Simulation summary

* Sn2S2SeTe [P3m1], Sb substituting for Te, 1 in 4: DFT (LDA) density of states within about 0.4 eV of the Fermi level 0.252 states/eV per atom
* Ti2SiGe [Pmmm], In substituting for Ge, 1 in 8: DFT (LDA) density of states within about 0.4 eV of the Fermi level 0.640 states/eV per atom
* Hf2CSn MAX phase: DFT-r2SCAN lattice constant a 3.333 Å, lattice constant c 14.36 Å [observed: a = 3.321, c = 14.37 Å (211 MAX phase, hexagonal, powder, 300 K, energy-dispersive synchrotron XRD)]
* dhcp Pd, neutral H_i defect, 36-atom simulation cell, with respect to the elemental phases: DFT-PBEsol defect formation energy -0.3 eV
* ordered PbS0.5Se0.5(11-20) surface [No. 156], slab thickness = 7.6 Å: PET-OMat-S (machine-learned potential) surface energy 0.1 J/m²
* Cd2Hg2Cl3I5 [No. 25], Au_Hg defect (next to 4 I), 1/4 substitution: PBE+D3(BJ) (remark: doubtful) net spin moment of the cell 0.104 μB, largest spin moment on one atom 0.021 μB
* Cs5RbCl6 [No. 164]: DFT-r2SCAN (remark: doubtful: it includes the strain energy of another functional's geometry) energy of formation -2.2 eV per atom
* ZrSSe(110) surface [No. 74], slab thickness = 5.3 Å: DFT-r2SCAN mean distance to the nearest neighbour 2.474 Å, distance between the film's outermost nuclei 3.202 Å, shortest distance between two atoms 2.414 Å